Relaxed structures from a DFT study of As on O's site in SnO2 (P42/mnm); As relaxed off the site, like an interstitial beside a vacancy

They can include metastable forms, forms that only their symmetry keeps from distorting, and reference structures, such as a clean host or a free molecule. Many lattices were held, and may come from another functional.

A supercell with the defect (1 As, 47 O and 24 Sn atoms, charge +3), relaxed in r2SCAN:
72
Lattice="9.5296 0 0 0 9.5296 0 0 0 9.6208" pbc="T T T"
Sn 4.739 0.028 0
As 0.229 1.215 0.003
O 6.208 1.477 0
O 3.263 3.252 -0.001
O 8.084 3.287 0.001
Sn 4.801 4.695 -0.001
Sn 9.483 4.779 0
O 6.176 6.177 0
O 1.322 6.429 0
O 7.909 8.028 0
O 3.245 8.078 0
Sn 0.314 8.276 0
O 8.712 1.075 1.5
O 3.753 0.932 1.588
Sn 7.105 2.408 1.62
O 5.658 3.812 1.62
O 0.944 3.883 1.573
O 3.854 5.584 1.583
O 8.615 5.755 1.593
Sn 7.033 7.116 1.628
O 5.614 8.602 1.592
Sn 2.46 2.512 1.702
Sn 2.569 7.088 1.704
O 1.034 8.431 1.856
O 8.028 8.152 3.145
Sn 4.769 0.028 3.222
O 6.267 1.434 3.199
O 1.438 1.485 3.162
O 8.066 3.343 3.189
Sn 4.806 4.761 3.249
Sn 9.523 4.798 3.215
O 1.558 6.123 3.219
O 6.231 6.222 3.245
Sn 0.015 9.525 3.223
O 3.334 3.335 3.278
O 3.406 8.037 3.267
O 3.817 0.944 4.811
O 8.647 0.95 4.81
Sn 2.337 2.376 4.81
Sn 7.189 2.394 4.81
O 0.87 3.808 4.81
O 5.726 3.81 4.81
O 3.884 5.694 4.81
O 8.644 5.78 4.811
Sn 2.387 7.121 4.81
Sn 7.176 7.223 4.81
O 0.937 8.599 4.811
O 5.732 8.663 4.81
O 3.335 3.336 6.34
Sn 4.77 0.027 6.398
O 6.27 1.431 6.422
O 8.066 3.343 6.432
Sn 4.807 4.762 6.37
Sn 9.524 4.796 6.406
O 1.56 6.122 6.401
O 6.232 6.223 6.376
O 3.406 8.037 6.353
Sn 0.015 9.526 6.399
O 1.436 1.489 6.458
O 8.028 8.152 6.476
O 1.032 8.431 7.764
Sn 2.463 2.513 7.916
Sn 2.569 7.088 7.916
O 3.754 0.932 8.031
Sn 7.106 2.408 8.001
O 5.658 3.811 7.999
O 0.944 3.88 8.049
O 3.855 5.584 8.036
O 8.615 5.753 8.027
Sn 7.034 7.116 7.992
O 5.614 8.601 8.028
O 8.717 1.079 8.122

A supercell with the defect (1 As, 127 O and 64 Sn atoms, charge +3), relaxed in r2SCAN:
192
Lattice="-9.5296 -9.5296 0 9.5296 -9.5296 0 0 -9.5296 12.8278" pbc="T T T"
As 0.206 -17.826 0
O -1.385 -15.807 0
O 3.228 -15.825 0
Sn -4.716 -14.338 0
Sn 4.724 -14.313 0
Sn -0.003 -14.24 0
O 6.17 -12.885 0
O -3.32 -12.832 0
O 1.461 -12.832 0
O -6.304 -10.977 0
O -1.484 -10.975 0
O 3.306 -10.988 0
O 7.921 -11.048 0
Sn -4.794 -9.518 0
Sn -0.012 -9.518 0
Sn 4.747 -9.513 0
O -3.36 -8.058 0
O 6.238 -8.059 0
O 1.443 -8.049 0
O -1.519 -6.207 0
O 3.321 -6.214 0
Sn -0.061 -4.8 0
O 1.307 -3.093 0
Sn 0.32 -1.239 0
O -0.819 -17.997 1.513
Sn -2.422 -16.648 1.624
O -3.823 -15.207 1.618
O 0.922 -15.222 1.601
O -5.651 -13.424 1.584
O -0.948 -13.38 1.602
O 3.797 -13.411 1.607
Sn 7.039 -11.959 1.63
Sn -2.399 -11.896 1.604
Sn 2.374 -11.898 1.602
O -3.902 -10.45 1.601
O 5.661 -10.459 1.594
O 0.912 -10.447 1.594
O -5.804 -8.623 1.589
O -0.948 -8.593 1.593
O 3.851 -8.58 1.603
Sn -2.41 -7.15 1.606
Sn 2.38 -7.136 1.596
O -3.907 -5.72 1.606
O 0.941 -5.635 1.574
O -0.913 -3.777 1.593
Sn 2.451 -16.561 1.727
Sn -6.979 -11.973 1.721
O -8.504 -10.617 1.869
O -3.26 -17.64 3.2
O 1.442 -17.582 3.202
O -1.461 -15.749 3.21
Sn -4.749 -14.305 3.243
Sn -0.02 -14.278 3.223
Sn 4.767 -14.277 3.23
O -7.981 -12.918 3.247
O -3.322 -12.828 3.202
O 1.449 -12.841 3.193
O 6.216 -12.843 3.241
O -1.478 -10.974 3.195
O 3.311 -10.99 3.193
O 8.034 -10.933 3.161
Sn -4.764 -9.511 3.233
Sn -0.01 -9.519 3.191
Sn 4.756 -9.524 3.206
O -3.337 -8.054 3.202
O 1.444 -8.05 3.185
O -1.477 -6.194 3.183
O 3.31 -6.207 3.192
Sn 0.006 -4.754 3.207
Sn 0.007 -19.065 3.258
O 3.324 -15.731 3.299
O -6.141 -11.018 3.287
O 0.93 -19.989 4.84
O -0.908 -18.124 4.819
O 3.816 -18.129 4.82
Sn -2.375 -16.677 4.824
O -3.831 -15.232 4.819
O 0.907 -15.224 4.812
O 5.696 -15.215 4.81
O -5.67 -13.368 4.829
O -0.938 -13.358 4.815
O 3.839 -13.359 4.813
O 8.622 -13.328 4.793
Sn -2.393 -11.9 4.809
Sn 2.377 -11.908 4.791
Sn 7.16 -11.88 4.823
O 0.92 -10.452 4.781
O -3.827 -10.426 4.825
O 5.691 -10.446 4.801
O -0.932 -8.594 4.791
O 3.844 -8.586 4.796
Sn -2.379 -7.137 4.807
Sn 2.379 -7.134 4.787
O 0.902 -5.697 4.808
Sn 2.357 -16.678 4.871
Sn -7.144 -11.925 4.863
O 1.452 -22.371 6.441
O -1.455 -20.5 6.422
O 3.305 -20.507 6.441
Sn 0.002 -19.061 6.447
Sn 4.762 -19.049 6.425
O -3.303 -17.598 6.417
O 1.448 -17.606 6.449
O -6.227 -15.742 6.391
O -1.458 -15.742 6.421
O 3.303 -15.743 6.436
O 8.071 -15.742 6.406
Sn -4.755 -14.291 6.423
Sn -0.011 -14.284 6.42
Sn 4.775 -14.291 6.405
Sn 9.518 -14.285 6.408
O -3.297 -12.829 6.419
O 1.452 -12.841 6.386
O 6.232 -12.829 6.408
O -1.454 -10.97 6.405
O 3.305 -10.977 6.386
Sn 0.003 -9.532 6.38
Sn 4.762 -9.519 6.402
O -3.303 -8.068 6.41
O 1.449 -8.077 6.379
O -0.938 -22.888 8.012
Sn -2.393 -21.429 8.018
Sn 2.377 -21.437 8.036
O -3.827 -19.956 8.003
O 0.92 -19.981 8.046
O -5.713 -18.129 8.008
O -0.933 -18.124 8.037
O 3.843 -18.116 8.031
Sn -7.172 -16.678 7.956
Sn -2.379 -16.666 8.021
Sn 2.379 -16.663 8.04
Sn 7.155 -16.677 8.003
O -8.622 -15.224 8.015
O -3.834 -15.215 8.017
O 0.902 -15.227 8.02
O 5.699 -15.232 8.008
O -5.691 -13.359 8.015
O 3.859 -13.368 7.998
O -0.908 -13.328 8.035
Sn -2.37 -11.88 8.004
Sn 2.386 -11.925 7.965
O 0.93 -10.46 7.987
O -3.839 -10.445 8.026
O -0.907 -8.595 8.008
O -6.206 -15.731 9.529
O 3.388 -11.018 9.541
Sn -0.02 -23.808 9.605
O -3.323 -22.357 9.626
O 1.449 -22.371 9.634
O -1.478 -20.503 9.632
O 3.311 -20.52 9.634
Sn 4.756 -19.054 9.621
Sn -4.764 -19.041 9.594
Sn -0.01 -19.048 9.636
O -8.088 -17.583 9.626
O -3.337 -17.583 9.625
O 1.444 -17.579 9.642
O 6.269 -17.639 9.627
O -1.477 -15.724 9.644
O 3.31 -15.737 9.636
O 8.068 -15.749 9.617
Sn -4.763 -14.278 9.598
Sn 0.006 -14.284 9.62
Sn 4.781 -14.306 9.584
O 1.548 -12.918 9.58
O -3.313 -12.843 9.586
Sn 0.007 -9.536 9.57
O -1.496 -10.933 9.666
O 1.026 -10.617 10.959
Sn -7.079 -16.561 11.1
Sn 2.55 -11.973 11.106
O 0.922 -24.752 11.227
O -0.948 -22.91 11.225
O 3.797 -22.941 11.22
Sn -2.399 -21.426 11.223
Sn 2.374 -21.428 11.225
O -3.902 -19.98 11.227
O 0.912 -19.976 11.234
O 5.661 -19.988 11.233
O -5.804 -18.153 11.239
O -0.948 -18.122 11.234
O 3.851 -18.11 11.224
Sn -2.41 -16.68 11.221
Sn 2.38 -16.666 11.231
Sn 7.107 -16.648 11.203
O -3.907 -15.249 11.221
O 5.706 -15.207 11.21
O 3.879 -13.425 11.243
O -0.913 -13.307 11.235
Sn -2.491 -11.959 11.197
O 8.71 -17.998 11.315
O 0.94 -15.165 11.253

A supercell with the defect (1 As, 47 O and 24 Sn atoms, charge +3), relaxed in HSE06:
72
Lattice="9.5124 0 0 0 9.5124 0 0 0 9.5805" pbc="T T T"
Sn 4.712 0.037 -0.001
As 0.203 1.215 0.002
O 6.178 1.485 0
O 8.048 3.288 0
Sn 4.773 4.699 -0.001
Sn 9.446 4.773 0
O 6.144 6.178 -0.001
O 1.297 6.43 -0.001
O 7.888 8.001 -0.001
O 3.222 8.067 -0.001
Sn 0.297 8.267 -0.001
O 8.679 1.087 1.494
O 3.729 0.939 1.58
Sn 7.072 2.414 1.613
O 5.628 3.817 1.612
O 0.925 3.88 1.565
O 3.827 5.583 1.577
O 8.579 5.743 1.587
Sn 7.003 7.109 1.622
O 5.59 8.598 1.584
Sn 2.442 2.518 1.698
Sn 2.545 7.083 1.697
O 1.012 8.422 1.846
O 1.42 1.491 3.145
O 7.999 8.141 3.132
Sn 4.744 0.035 3.208
Sn 9.511 0.002 3.209
O 6.234 1.445 3.185
O 8.033 3.342 3.176
Sn 4.781 4.762 3.236
Sn 9.489 4.794 3.201
O 1.535 6.124 3.206
O 6.201 6.222 3.23
O 3.311 3.336 3.265
O 3.381 8.03 3.251
O 3.793 0.947 4.79
O 8.614 0.952 4.79
Sn 2.316 2.377 4.789
Sn 7.158 2.397 4.79
O 0.853 3.81 4.789
O 5.7 3.815 4.79
O 3.86 5.69 4.789
O 8.61 5.772 4.79
Sn 2.365 7.116 4.79
Sn 7.147 7.218 4.79
O 0.92 8.594 4.79
O 5.704 8.655 4.789
O 3.312 3.337 6.312
Sn 4.781 4.763 6.343
O 6.201 6.223 6.35
O 3.381 8.03 6.328
Sn 4.745 0.034 6.371
Sn 9.511 0.003 6.371
O 6.237 1.442 6.395
O 1.419 1.494 6.434
O 8.034 3.342 6.403
Sn 9.49 4.794 6.378
O 1.536 6.123 6.374
O 7.999 8.141 6.447
O 1.011 8.422 7.733
Sn 2.444 2.518 7.879
Sn 2.545 7.083 7.882
O 3.731 0.939 7.998
Sn 7.073 2.414 7.967
O 5.629 3.817 7.967
O 0.925 3.878 8.015
O 3.828 5.583 8.002
O 8.58 5.741 7.992
Sn 7.004 7.109 7.957
O 5.59 8.597 7.995
O 8.683 1.09 8.086
O 3.236 3.25 9.579

A supercell with the defect (1 As, 47 O and 24 Sn atoms, charge +3), relaxed in PBEsol:
72
Lattice="9.5435 0 0 0 9.5435 0 0 0 9.6478" pbc="T T T"
Sn 4.728 0.036 -0.001
As 0.181 1.276 0.004
O 6.192 1.501 0
O 8.141 3.232 0.002
Sn 9.488 4.801 0
O 1.297 6.465 -0.001
O 7.901 8.048 -0.001
O 3.239 8.092 -0.001
O 8.687 1.067 1.522
O 3.737 0.93 1.593
Sn 7.091 2.412 1.632
O 5.661 3.839 1.621
O 0.931 3.901 1.578
O 3.829 5.584 1.588
O 8.601 5.755 1.595
Sn 7.027 7.133 1.631
O 5.609 8.63 1.597
Sn 2.449 2.522 1.707
Sn 2.553 7.108 1.706
O 1.038 8.478 1.857
Sn 4.755 0.031 3.232
Sn 9.541 0.004 3.232
O 6.247 1.45 3.215
O 1.417 1.505 3.171
O 8.055 3.353 3.2
Sn 9.517 4.81 3.224
O 1.538 6.144 3.225
O 8.027 8.163 3.152
O 3.329 3.338 3.286
Sn 4.796 4.778 3.258
O 6.222 6.246 3.254
O 3.404 8.038 3.278
O 3.795 0.94 4.824
O 8.639 0.954 4.824
Sn 2.323 2.387 4.822
Sn 7.179 2.406 4.824
O 0.852 3.824 4.822
O 5.717 3.831 4.823
O 3.865 5.7 4.823
O 8.641 5.793 4.824
Sn 2.368 7.135 4.823
Sn 7.173 7.244 4.823
O 0.924 8.627 4.824
O 5.728 8.691 4.823
Sn 4.756 0.03 6.415
Sn 9.54 0.006 6.416
O 6.254 1.444 6.434
O 3.331 3.339 6.357
O 8.056 3.352 6.447
Sn 4.797 4.78 6.388
Sn 9.519 4.808 6.424
O 1.541 6.141 6.422
O 6.223 6.247 6.393
O 3.404 8.037 6.368
O 1.413 1.512 6.475
O 8.027 8.164 6.495
O 1.035 8.476 7.788
Sn 2.454 2.523 7.936
Sn 2.553 7.108 7.941
Sn 7.093 2.413 8.017
O 5.662 3.838 8.025
Sn 7.028 7.133 8.015
O 5.609 8.628 8.05
O 3.739 0.93 8.052
O 8.693 1.074 8.127
O 0.931 3.896 8.071
O 3.831 5.585 8.057
O 8.603 5.753 8.051
O 3.257 3.255 9.646
Sn 4.788 4.712 9.647
O 6.161 6.202 9.647
Sn 0.298 8.336 9.647
